Rb6As2TeSe3S4 (P-1) by hybrid DFT (HSE06) => calculated energy band gap 2.5 eV
Na21CaZr12O35(NO2) (Cm) by GW (G0W0 from r²SCAN) => calculated energy band gap 5.3 eV
MoSi2O7 (Pnc2) by r²SCAN+rVV10 => calculated energy band gap 3.0 eV
BePN2 (Aea2) by hybrid DFT (HSE06) => calculated energy band gap 4.1 eV
La2HfO5 (P21/c) by hybrid DFT (HSE06) => calculated energy band gap 5.7 eV
NaLaAu2As2 (Pnnm) by r²SCAN+rVV10 => calculated energy band gap 0.0 eV
ZrSi2O6 (C2/c) by hybrid DFT (HSE06) => calculated energy band gap 6.8 eV
TlMg2OsO6 (P-1) by hybrid DFT (HSE06) => calculated energy band gap 1.5 eV
C28H2O2N28S12 (P-1) by HSE06+D3 => calculated energy band gap 0.0 eV
Y3RuSb4 (P-3m1) by r²SCAN+rVV10 => calculated energy band gap 0.0 eV
2H α-In2Se3 (P63mc) by r²SCAN+rVV10 => calculated energy band gap 1.0 eV [experiment: In2Se3 (α): band gap 1.2 eV]
Y2Zn2O5 (R-3m) by DFT (r2SCAN) => calculated energy band gap 0.0 eV
IrS2 (Fd-3m) by r²SCAN+rVV10 => calculated energy band gap 0.0 eV [experiment: IrS2 (Pnma): optical gap 0.9 eV (300 K, direct)]
LiVO2 (I41/amd) by r²SCAN+U => calculated energy band gap 0.5 eV
YNiCoO4 (Pnma) by r²SCAN+U => calculated energy band gap 2.2 eV
SrSiN2 (Cmce) by SCAN => calculated energy band gap 3.0 eV [experiment: SrSiN2 (P21/c): band gap 4.2 eV (powder, diffuse reflectance)]
Sn3S4 (C2/m) by hybrid DFT (HSE06) => calculated energy band gap 0.7 eV
Rh2ZrS5 (P3) by r²SCAN+rVV10 => calculated energy band gap 0.2 eV
CuGaAl2PN5 (P1) by hybrid DFT (HSE06) => calculated energy band gap 3.3 eV
LiAl(SO3)2·10H2O (P1) by hybrid DFT (HSE06) => calculated energy band gap 6.6 eV
MnAuGa (P63/mmc) by DFT (r2SCAN) => calculated energy band gap 0.0 eV
SiTeSe (P21/m) by HSE06 with spin-orbit coupling => calculated energy band gap 0.0 eV
Zn2SbN3 (Imm2) by DFT (r2SCAN) => calculated energy band gap 0.1 eV [experiment: Zn2SbN3 (alloy, P63mc): band gap 1.55 eV (film, 4.25 K, near-band-edge photoluminescence)]
RbBaNbO4 (Pnma) by DFT (r2SCAN) => calculated energy band gap 5.0 eV